Compound, Space group, System, observed, Functional, Remark, Result
MgS₂Se₂Sr₃, P4mm, "superlattice, 2/2 stacking", -, HSE06 hybrid DFT, -, theoretical bandgap energy 3.04 eV
Co₄CuRhTi₂, P4/mmm, "superlattice, 1/1 stacking", -, PBEsol+DMFT, -, largest screened d-shell local moment in the paramagnetic phase 0.320 μ_B; maximum equal-time d-shell moment 1.622 μ_B; ratio of the quasiparticle effective mass to the band mass 1.562
MgSnSbAs, Cc, -, -, MS-B86bl, -, orientationally averaged effective hole mass (harmonic average) 0.123 mₑ
N₂TiV, R-3m, "superlattice, 1/1 stacking", -, r2SCAN meta-GGA, -, volume 9.1 Å³/atom
ordered Ta₃Al₀.₅Ga₀.₅, Amm2, "superlattice, 1/1 stacking", -, DFT (PBEsol), doubtful: two programs disagree under PBEsol, extinction coefficient at 589 nm 3.122; extinction coefficient at 193 nm 2.259
B₂GePTi₄, P-6m2, -, -, PET-OMat-S (machine-learned potential), -, bulk modulus 137 GPa
LaAuInGa2, Imm2, -, -, MACE-MPA-0 (machine-learned potential), -, bulk modulus 71 GPa
O₂Ti, I4₁/amd, -, O2Ti (P42/mnm): volume 10.40 Å³/atom (diffraction), DFT (PBEsol), -, volume 24.2 Å³/atom
Cu2O3, Fdd2, -, -, DFT (PBEsol), -, volume 9.7 Å³/atom
NbPt3, I4/mmm, -, NbPt3 (P21/m): volume 15.35 Å³/atom (diffraction), PET-MAD-S 1.6 (machine-learned potential), -, volume 15.6 Å³/atom
ordered CaMg₂Se₁.₅S₁.₅, P2/c, "superlattice, 2/2 stacking", -, SCAN, -, volume 20.6 Å³/atom
ordered Sr₁.₅Ca₁.₅Zn, Pmmm, "superlattice, 1/1 stacking", -, SevenNet-l3i5 (machine-learned potential), -, isotropic shear modulus μ (Hill approximation) 10.86 GPa; modulus of elasticity (Hill average) 25.99 GPa; isotropic Poisson ratio (VRH) 0.197; vL (polycrystal) 3.249 km s⁻¹; transverse sound velocity vt of the polycrystalline aggregate 1.996 km s⁻¹; Debye temperature from elastic wave velocities 193.2 K
ordered Hf₂CrZn₀.₅Cd₀.₅, Pmmm, "superlattice, 2/2 stacking", -, r2SCAN+rVV10, -, E_form 0.04 eV atom⁻¹
ordered CaPbAs₀.₅P₀.₅, P4mm, -, -, DFT-LDA, -, density of states within about 0.4 eV of the Fermi energy 0.259 states/eV per atom; isotropic shear modulus μ (Hill approximation) 26.63 GPa; modulus of elasticity (Hill average) 67.41 GPa; single-crystal elastic constant C11 84.83 GPa; single-crystal elastic constant C12 51.77 GPa; single-crystal elastic constant C13 19.31 GPa
ordered Sr₀.₅Ca₀.₅GeN, P4mm, "superlattice, 1/1 stacking", -, r2SCAN meta-GGA, -, density 4.823 g/cc; mean nearest-neighbour (NN) spacing 2.044 Å; cell length a 3.765 Å; c 7.311 Å; average nearest-neighbor distance around Ca (CN = 5) 2.625 Å; average nearest-neighbor distance around Sr (CN = 5) 2.630 Å
Ti4Sn2CP, P-3m1, 1 + 1 superlattice, -, WC, -, theoretical bandgap energy 0.00 eV
RhSn2, Cmce, -, -, SCAN, doubtful: it includes the strain energy of another functional's geometry, E_form -0.44 eV atom⁻¹
AuCu₂Fe₂NiPt₂, P-4m2, "superlattice, 1/1 stacking", -, WC, doubtful: it includes the strain energy of another functional's geometry, E_form -0.09 eV atom⁻¹
ordered In₀.₂₅Ga₀.₂₅Al₀.₅Sb₀.₅As₀.₅, P2, "superlattice, 1/1 stacking", -, PET-OMAD-S (machine-learned potential), -, largest normal-mode wavenumber at the simulation cell's Brillouin-zone center 287.1 cm^-1
NSc, P4₂/mnm, -, NSc (Fm-3m): volume 10.94 Å³/atom (diffraction), PET-OMat-S (machine-learned potential), -, volume 15.0 Å³/atom
PbSeTeZn, -, "free-standing 2D crystal, bilayer, one layer rotated by 180°, Se at the hollow site", -, DFT-LDA, doubtful, ionization potential 5.64 eV
As₂LaP₂Sc₃, Cmmm, "superlattice, 1/1 stacking", -, AM05, -, density of states within about 0.4 eV of the Fermi energy 0.163 states/eV per atom
PbSe2, Pnnm, -, -, DFT-LDA, -, theoretical bandgap energy 0.29 eV
GePtSn₂Sr, I4mm, -, -, HSE06 hybrid DFT, -, volume 24.1 Å³/atom
NiPd₂PtSi₂, P2₁/m, "superlattice, 4/4 stacking", -, AM05, "doubtful: the k-mesh, or the interpolation on it, may be too coarse", density of states within about 0.4 eV of the Fermi energy 0.226 states/eV per atom
CdMnSe₂, P-3m1, "superlattice, 1/1 stacking", -, DFT (PBEsol), -, net spin moment 1.23 Bohr magnetons per atom
Ba2MgCu3Sb2P2, Pm, 2 + 2 superlattice, -, DFT (PBEsol), -, volume 21.3 Å³/atom
HfBiTe, -, "sheet, two layers, parallel, Te over Te", -, r2SCAN+D3(BJ), -, cell length a 3.744 Å; mean nearest-neighbour (NN) spacing 2.905 Å; thickness between the outermost atoms 11.31 Å; spacing d between monolayer centers in the bilayer 7.298 Å
Pb₂Rh, Cmce, -, -, DFT-LDA, doubtful: it includes the strain energy of another functional's geometry, E_form -0.08 eV atom⁻¹
NbS2, R-3m, -, -, GFN1-xTB (tight binding), -, density of states within about 0.4 eV of the Fermi energy 1.008 states/eV per atom
CrPt₂V, P4/mmm, "superlattice, 4/4 stacking", -, DFT (PBEsol), -, net spin moment 0.19 Bohr magnetons per atom
NiP₂U, P4/nmm, -, -, AM05, -, density of states within about 0.4 eV of the Fermi energy 1.437 states/eV per atom; spin polarization P close to the Fermi level 45.23 %; largest atomic spin magnetic moment 1.077 μ_B